{"compound": "BeS", "space_group": "Fm-3m, #225", "method": "r2SCAN", "formation energy per atom [eV per atom]": -0.61, "measured": "BeS (sphalerite, F-43m): formation enthalpy = -56.1 kcal/mol (powder)"}
{"compound": "In3GaAlSb5", "space_group": "Cm, #8", "method": "PET-OMat-S+D3(BJ) (machine-learned potential)", "mean atomic volume [Å3/atom]": 32.4}
{"compound": "PtSi", "space_group": "F-43m, #216", "method": "PBEsol", "formation energy per atom [eV per atom]": -0.36, "measured": "PtSi (Pnma): formation enthalpy = -120 kJ/mol (298.15 K)"}
{"compound": "BaCa2PAs", "space_group": "P4mm, #99", "method": "PBE+D3", "calculated bandgap energy [eV]": 1.65}
{"compound": "SrPbZr2O6", "space_group": "Pmm2", "method": "r2SCAN", "remark": "doubtful: it includes the strain energy of another functional's geometry", "formation energy per atom [eV per atom]": -3.19}
{"compound": "elpasolite Rb2KVF6", "method": "PBEsol", "mean atomic volume [Å3/atom]": 17.3, "measured": "volume = 17.36 Å³/atom (diffraction)"}
{"compound": "Ba2SiN2Cl2", "space_group": "C2/m", "method": "LDA", "mean atomic volume [Å3/atom]": 24.1}
{"compound": "SiO2", "space_group": "P6422", "system": "-1.2% uniaxial strain along [1-100]", "method": "PET-OMat-S (machine-learned potential)", "strain energy [meV per atom]": 0.768, "longitudinal stress in uniaxial tension (+) or compression (−) [GPa]": -1.458}
{"compound": "TaNb2C3", "space_group": "Immm, #71", "method": "PET-OMat-S (machine-learned potential)", "mean atomic volume [Å3/atom]": 11.4}
{"compound": "HgBe2STe2", "space_group": "P3m1, #156", "method": "PBE", "mean atomic volume [Å3/atom]": 24.0}
{"compound": "GeSnS2", "space_group": "Pma2, #28", "method": "MACE-MPA-0 (machine-learned potential)", "remark": "doubtful: it includes the strain energy of another functional's geometry", "formation energy per atom [eV per atom]": -0.31}
{"compound": "Fe2PtNi9", "space_group": "Cmmm, #65", "method": "EAM (force field)", "remark": "without LO-TO splitting", "highest Γ-point phonon frequency [cm^-1]": 312}